DFT results

PW91 gives the (11-20) face of GaIn2SbAs2 in P3m1, no. 156 (6.5 Å thin film) (remark: doubtful: it includes the strain energy of another functional's geometry) a specific surface energy of 0.40 J/m². DFT (PBE) gives argutite (GeO2) a theoretical lowest direct band-gap energy E_dir of 1.255 eV. As measured, it has a band gap of 4.68 eV (rutile, 10 K, optical absorption). DFT (PBE) predicts that the (10-10) face of Pt2B in P63/mmc, no. 194 (5.1 Å thin film) has a WF of 5.62 eV. PET-MAD-S 1.6+D3(BJ) (machine-learned potential) predicts that a freestanding sheet of BiSb3SeTe5 in Cm, no. 8 (1 layer thick) has a cleavage energy Ecl of 0.35 J/m². AM05 gives a neutral missing N atom (VN) in a sheet of ZrNCl (relative to the pure elements, supercell of 24 atoms) (remark: doubtful: it includes the strain energy of another functional's geometry) a formation energy E_f of 3.48 eV. revPBE predicts that the (110) face of Mo in Im-3m, no. 229 (8.9 Å thin film) (remark: doubtful: it includes the strain energy of another functional's geometry) has a specific surface energy of 2.73 J/m². In the lab, Mo (Im-3m) shows a mean surface energy of 1.96 J/m² (at melting point). DFT (PBE) predicts that a (100)-cut slab of ordered W0.5Mo0.5GeSi (approximately 8 Å thick, indexed in the ordered unit cell, with Hf on the outermost Ge sites) has a WF of 3.18 eV. DFT (PBE) predicts that the (10-10) face of ordered Mg0.5Zn0.5Se in P63mc, no. 186 (10.8 Å thin film) has a theoretical lowest direct band-gap energy E_dir of 1.763 eV. DFT (PBEsol) gives the (100) surface of PtPdGeSi in Pmn21 (7.2 Å film) (remark: doubtful: it includes the strain energy of another functional's geometry) a specific surface energy of 1.53 J/m². GLLB-SC gives Hg2CdZn3S6 in P1, no. 1 a CBM effective mass of 0.15 mₑ. PET-OMat-S (machine-learned potential) predicts that a neutral Ge-on-Si antisite (next to 4 Ge) in Si4Ge3Sn in P3m1 (32-atom cell, from the pure elements) has a formation energy E_f of -0.08 eV. DFT (r2SCAN) gives Zn3SnMg2S3Se3 in P31m, no. 157 a theoretical lowest direct band-gap energy E_dir of 1.474 eV. DFT (PBEsol) gives the (11-20) face of ZnSnSeTe in R3m, no. 160 (10.2 Å thin film) an average nearest-neighbor distance ⟨dNN⟩ of 2.549 Å, a film thickness t from the outermost nuclear positions of 9.648 Å and a min. internuclear distance of 2.369 Å. DFT (PBE) predicts that a substitutional Rb impurity at the Ba site (RbBa) (site 1 of 3) in SrBa5O6 in C2/m, no. 12 (site fraction 1/10) (remark: doubtful: the moment doesn't fit the electron count, so bands are partly filled on this k-mesh) has a theoretical widest gap in the density of states around EF of 2.484 eV and a theoretical energy separation between the highest filled and lowest empty states of 0.000 eV. PBE0 gives BeNaSb in P63/mmc, no. 194 ((0001) biaxial strain, ε∥ = -1.6%) a theoretical widest gap in the density of states around EF of 2.100 eV and a theoretical energy separation between the highest filled and lowest empty states of 2.100 eV. DFT (r2SCAN) gives the (11-20) face of Al5N2P2As in R3m, no. 160 (5.4 Å thin film) (remark: doubtful: it includes the strain energy of another functional's geometry) a specific surface energy of 0.73 J/m². DFT (PBE) predicts that the (110) surface of 3C-SiC in F-43m (6.2 Å film, hydrogen-capped) has a surface energy referenced to the bulk and molecular H2 of -0.113 J/m². DFT (PBE) gives the (110) face of MoWN in P2/m, no. 10 (7.4 Å thin film) a specific surface energy of 2.25 J/m². hybrid DFT (HSE06) predicts that the (110) face of tetragonal zircon VBiO4 in I41/amd, no. 141 (10.3 Å thin film) has an ionization potential (IP) of 8.52 eV. DFT (PBE) predicts that GaInNSb in R3m, no. 160 has a D(E) averaged from about 0.2 eV below to about 0.2 eV above EF of 0.205 states/eV per atom. PBEsol+D3(BJ) predicts that the (010) face of ordered Hg0.25Zn0.75S in Cm, no. 8 (5.9 Å thin film) has an ionization potential (IP) of 5.94 eV. PET-OMat-S (machine-learned potential) predicts that a neutral missing H atom (VH) in Sr2H2ClBr in P4mm, no. 99 (relative to the pure elements, supercell of 24 atoms) has a formation energy E_f of 1.52 eV. r2SCAN+rVV10 predicts that a freestanding sheet of α-PbO in P4/nmm, no. 129 (3 monolayers) has a conduction band minimum below the vacuum level of 2.41 eV. PBE+D3(BJ) gives a substitutional As impurity at the Se site (AsSe) (site 6 of 6) in Pt3SnS2Se6 in P3m1, no. 156 (site fraction 1/24) a D(E) averaged from about 0.4 eV below to about 0.4 eV above EF of 0.212 states/eV per atom.